* CoFeMnNi in P3m1: PET-OMat-S (machine-learned potential) stiffness matrix element C44 96.63 GPa, νH 0.185, speed of sound (longitudinal, polycrystalline) 5.818 km s⁻¹, speed of sound (shear waves, polycrystal) 3.616 km s⁻¹, θD from elastic constants 542.4 K [experiment: CoFeMnNi (Fm-3m): Poisson's ratio = 0.22 (polycrystal)]
* AlCuMg2 in P6_3/mmc: EAM (force field) stiffness matrix element C44 22.08 GPa, νH 0.403, speed of sound (longitudinal, polycrystalline) 5.065 km s⁻¹, speed of sound (shear waves, polycrystal) 2.038 km s⁻¹, θD from elastic constants 256.4 K
* wurtzite mercury(II) telluride: Stillinger-Weber (force field) stiffness matrix element C44 13.02 GPa, νH 0.347, speed of sound (longitudinal, polycrystalline) 2.759 km s⁻¹, speed of sound (shear waves, polycrystal) 1.336 km s⁻¹, θD from elastic constants 138.4 K [experiment: HgTe (F-43m): Poisson's ratio = 0.344 (isotropic average of measured elastic constants), longitudinal speed of sound = 2.76 km/s (298 K); HgTe (cubic, F-43m): Debye temperature = 143 K]
* Al3As3InSb in P3m1: PET-OMat-S (machine-learned potential) stiffness matrix element C44 25.89 GPa, νH 0.269, calculated Vickers hardness (empirical relation) 4.571 GPa, speed of sound (longitudinal, polycrystalline) 4.761 km s⁻¹, speed of sound (shear waves, polycrystal) 2.676 km s⁻¹, θD from elastic constants 296.9 K
* Hf2N (dihafnium nitride) in P-3m1: PET-OMAD-S (machine-learned potential) stiffness matrix element C44 75.23 GPa, νH 0.273, speed of sound (longitudinal, polycrystalline) 4.614 km s⁻¹, speed of sound (shear waves, polycrystal) 2.577 km s⁻¹, θD from elastic constants 345.5 K
* Nb4Ta in I4/m: PET-MAD-S 1.6 (machine-learned potential) stiffness matrix element C44 15.89 GPa, νH 0.424, speed of sound (longitudinal, polycrystalline) 3.655 km s⁻¹, speed of sound (shear waves, polycrystal) 1.326 km s⁻¹, θD from elastic constants 170.4 K [experiment: Nb0.8Ta0.2 (alloy, Im-3m): Debye temperature = 257 K (calorimetric, low-temperature specific heat)]
* SrSc2In3 in P4/mmm: MACE-MPA-0 (machine-learned potential) stiffness matrix element C44 36.34 GPa, νH 0.327
* N5Nb2Ti2Zr in I4mm: PET-OMAD-S (machine-learned potential) stiffness matrix element C44 103.2 GPa, νH 0.278, speed of sound (longitudinal, polycrystalline) 8.047 km s⁻¹, speed of sound (shear waves, polycrystal) 4.463 km s⁻¹, θD from elastic constants 679.0 K